Calculated properties

ZnCd₂CaS₄ (R3m, rhombohedral); HISS; frequency of the lowest Γ-point optical mode (negative values denote imaginary frequencies) 27.63 cm-1
MgCd2Nd (Fm-3m); r2SCAN-L; volume per atom 25 Å³/atom
Pb6S3SeTe2 (C2/m), +3.6% shear strain between [010] and [100]; PET-OMat-S (machine-learned potential) (remark: without LO-TO splitting); highest optical phonon frequency at Γ 183 cm-1
alpha-MgH2 (P42/mnm), at 4.5 GPa; DFT-PBEsol; C11 19.67 GPa; C12 122.0 GPa; C13 45.47 GPa; C33 156.6 GPa; C44 41.27 GPa
ordered Si₀.₅Sn₀.₅ (Pmna, orthorhombic); PET-OMAD-S (machine-learned potential); volume per atom 26 Å³/atom
Pd₂MoTa (Cmmm, orthorhombic); PET-OMAD-S (machine-learned potential); polycrystalline shear modulus in the Voigt-Reuss-Hill approximation 113.6 GPa; Young's modulus (Voigt–Reuss–Hill average) 295.7 GPa; Voigt-Reuss-Hill Poisson ratio ν_VRH 0.301; longitudinal wave speed c_L in a polycrystal 5.461 km s⁻¹; shear sound speed (polycrystalline) 2.913 km s⁻¹; Debye temperature from elastic constants 391.3 K
SrRbCsSe₂O₈ (R3m, rhombohedral); DFT-PBEsol; average high-frequency dielectric constant 2.904; zero-frequency electronic refractive index (directional average) 1.704; double refraction (n_e − n_o) -0.018
ordered In₀.₇₅Ga₀.₂₅As (R3m, rhombohedral), cell parameters taken from In₃GaP₄; DFT-HSE06; theoretical band-gap energy 0.8 eV [observed: unstrained In0.75Ga0.25As (alloy, F-43m): band gap 0.57 eV (12 K, band-to-band photoluminescence peak)]